Na2TaBiS6 (R-3) | MACE-MPA-0 (machine-learned potential) (remark: without LO-TO splitting) | ω_max(Γ) 354 cm⁻¹
XeF4 (I4/m), 4 GPa | HSE06+D3(BJ) | calculated lowest direct bandgap 5.019 eV | hole effective mass (harmonic mean over directions) 2.204 m₀
RbLiH2Br2Cl2 (C2), C2 ordering, 44% unlike pairs | HSE06 hybrid DFT | E_rel (reference: C2 ordering, 67% unlike pairs) 4.517 meV/atom
LaYCu2O4 (P-3m1) | HSE06+BSE (remark: doubtful) | E_b^exc of the direct-exciton ground state 0.949 eV | lowest bright exciton energy 3.295 eV | index of refraction n at a wavelength of 589 nm accounting for electron-hole attraction 2.345
Ba2VO3H (Immm), 12 GPa | HSE06 hybrid DFT | average volume per atom 13 Å³/atom
CaCoF5 (C2/m), (001)-plane biaxial strain: -1% | r2SCAN meta-GGA | maximum spin magnetic moment on a single atom 3.217 μB | total energy per atom referenced to zero strain 2.761 meV/atom | mean biaxial stress (tension positive) -2.421 GPa
Cs3Ag2I (P4/mmm) | HSE06 hybrid DFT | average volume per atom 49 Å³/atom
Ga2AlAs3 (Cmc21), Cmc21 ordering, 56% unlike pairs | HSE06 hybrid DFT | formation enthalpy -0.5 eV/atom
2H-WSSe | rev-vdW-DF2 | average volume per atom 19 Å³/atom
Fe2NiPd (P4/nmm) | DFT (PBEsol) | single-crystal elastic constant C44 78.17 GPa | isotropic Poisson ratio (VRH) 0.344 | longitudinal sound velocity v_l (polycrystalline) 5.580 km/s | polycrystalline transverse sound velocity 2.718 km/s | Debye temperature from elastic constants 397.0 K
rhombohedral graphite (C), +1.2% strain applied along the [1-100] axis | rev-vdW-DF2 | a 2.487 Å | c lattice constant 9.983 Å | mass density 2.255 g/cc | mean nearest-neighbour distance 1.427 Å | shortest C–neighbor distance in the first coordination shell 1.427 Å | longest C bond length in the first coordination shell 1.438 Å [measured: unstrained C (graphite β, rhombohedral, R-3m): a = 2.461, c = 10.061 Å (hexagonal axes); unstrained C (hexagonal diamond, P63/mmc): density 3.51 g/cm³ (theoretical density)]
V3B4 (Immm), -3% uniaxial strain along [001] | DFT (PBEsol) | average volume per atom 8 Å³/atom [measured: unstrained V3B4 (Immm): volume 8.62 Å³/atom (295 K, diffraction)]
TiZrNiSi3 (Amm2) | MACE-MPA-0 (machine-learned potential) (remark: without LO-TO splitting) | ω_max(Γ) 403 cm⁻¹
Fe2Co3Pt2Ni (Pmm2) | r2SCAN-L | density of states within about 0.2 eV of the Fermi energy 0.751 states/eV per atom | spin polarization near E_F -63.98 % | maximum spin magnetic moment on a single atom 2.849 μB
Fr2KInCl6 (Fm-3m) | HSE06 hybrid DFT | calculated lowest direct bandgap 5.038 eV | median of the optical transition energies 11.32 eV
HfNi3Si4 (Pm), -4.5% biaxial strain in the (010) plane | HSE06 hybrid DFT | calculated bandgap energy 0.0 eV